TmFe2Al10 (space group Cmcm) by PBE => formation energy -0.3 eV per atom
tetragonal Pb<sub>2</sub>ZrTiO<sub>6</sub> (PZT 50/50) (space group I4mm) by PBEsol => formation energy -2.5 eV per atom
tetragonal Na1 Sb1 Te2 (space group P4/mmm) by PBE+D3(BJ) => formation energy -0.4 eV per atom
zinc blende gallium(III) phosphide by PBE+D3(BJ) => formation energy -0.5 eV per atom [lab value: formation enthalpy = -102.5 kJ/mol (zincblende, 300 K)]
cubic cadmium zinc aluminum oxide CdZnAl<sub>4</sub>O<sub>8</sub> (space group F-43m) by optB88-vdW => formation energy -2.8 eV per atom
rhombohedral intermetallic NbW (space group R-3m) by PBE => formation energy 0.4 eV per atom
monoclinic cobalt zinc sulfide CoZnS<sub>2</sub> (space group Cm) by PBE => formation energy -0.4 eV per atom
trigonal In2 S2 Se1 (space group P-3m1) by PBE+D3(BJ) => formation energy -0.4 eV per atom
orthorhombic Bi1 Ge2 S8 Sb3 (space group C222) by PBEsol => formation energy -0.2 eV per atom
tetragonal tin copper oxide Sn<sub>3</sub>CuO<sub>4</sub> (space group P4mm) by PBE+D3(BJ) => formation energy -1.1 eV per atom
TiWVC2 (space group R3m) by SCAN (remark: doubtful: it includes the strain energy of another functional's geometry) => formation energy -0.5 eV per atom
hexagonal SrSi<sub>2</sub> (strontium disilicide) (space group P6/mmm) by PBE+D3(BJ) => formation energy -0.4 eV per atom [lab value: SrSi2 (I41/amd): formation enthalpy = -120.9 kJ/mol (298 K, Knudsen effusion mass spectrometry and weight loss)]